First-principles data

As measured, NiAl (Pm-3m) has a C44 of 112.1 GPa (B2) and a Poisson's ratio of 0.313 (polycrystal, 295 K). PBE predicts that B2 NiAl (space group Pm-3m) has an elastic modulus C44 of 117.7 GPa, a Poisson's ratio (Voigt–Reuss–Hill average) of 0.307, a polycrystalline longitudinal sound velocity of 6.598 km/s, a polycrystalline shear wave velocity of 3.479 km/s and a Θ_D (elastic) of 504.0 K.

r2SCAN+rVV10 gives Sn₃W₂S₅Se₅ (space group P3m1, trigonal) an average DOS within approximately ±0.4 eV of the Fermi level of 0.262 states/eV per atom.

MACE-MPA-0 (machine-learned potential) gives In₂O₂Te (space group I4/mmm, tetragonal) an elastic modulus C11 of 128.8 GPa, an elastic modulus C12 of 83.95 GPa, an elastic modulus C13 of 34.18 GPa, an elastic modulus C33 of 77.95 GPa and an elastic modulus C44 of -1.06 GPa.

PET-OMAD-S (machine-learned potential) predicts that Mo₃TiC₄ (space group C2/m, monoclinic) (+0.5% isotropic strain within the (001) plane) has a mean atomic volume of 10.1 Å³/atom.

LDA gives CuCsSe₂ (space group Cmcm, orthorhombic) a mean atomic volume of 35.2 Å³/atom.

PBEsol predicts that NiRu (space group R-3m) (+3.6% biaxial strain in the (0001) plane) has a strain perpendicular to the (0001) plane of -2.006 %.

rev-vdW-DF2 gives ZrAl₂SrO₆ (space group R32, rhombohedral) (remark: doubtful: it includes the strain energy of another functional's geometry) a formation energy per atom of -3.27 eV atom⁻¹.

Measurements on Li2S (Fm-3m) find a bulk modulus of 41 GPa. PBE gives antifluorite Li₂S (space group Fm-3m, cubic) a compression modulus of 41 GPa.

MACE-MPA-0 (machine-learned potential) gives MgNiPCl (space group I-4m2) a formation energy per atom of -0.53 eV atom⁻¹.

In the lab, unstrained FeNi3 (Pm-3m) shows a volume of 11.14 Å³/atom (diffraction). EAM (force field) predicts that FeNi₃ (space group R-3m, rhombohedral) (+1% isotropic strain within the (0001) plane) has a mean atomic volume of 11.2 Å³/atom.

PBE+D3(BJ) predicts that BiAuF₄ (space group Cmmm, orthorhombic) has a conduction-band effective mass of 0.66 m0.

PBEsol predicts that InGaN2 (space group P3m1) (-1% uniaxial strain along [0001]) has a cell length a of 3.360 Å, a c-axis length of 10.88 Å, a theoretical density of 6.638 g/cm³, an average nearest-neighbor distance ⟨d_NN⟩ of 2.004 Å, a min. N–1NN distance of 1.921 Å and a largest N–ligand distance in the first coordination shell of 2.160 Å.

PBEsol gives Sn₂PbAu₂Zn (space group R3m, rhombohedral) (using the MgAu₂PbSn₂ cell parameters) an average nearest-neighbor distance ⟨d_NN⟩ of 2.771 Å and a mean Zn-site bond distance (CN = 4) of 2.765 Å.

PBEsol predicts that AlScO₃ (space group C2/m, monoclinic) (ε_[100] = -1.5%, uniaxial) has an E_strain of 1.587 meV/atom and a uniaxial stress σ (positive in tension) of -2.738 GPa.

r2SCAN predicts that WTiN (space group Cm, monoclinic) has a formation energy per atom of -0.95 eV atom⁻¹.

LDA gives cubic perovskite TiSrO₃ (-1.6% isotropic strain within the (001) plane) an E_strain of 8.695 meV/atom and an average of the two in-plane principal stresses (tension taken as positive) of -7.487 GPa.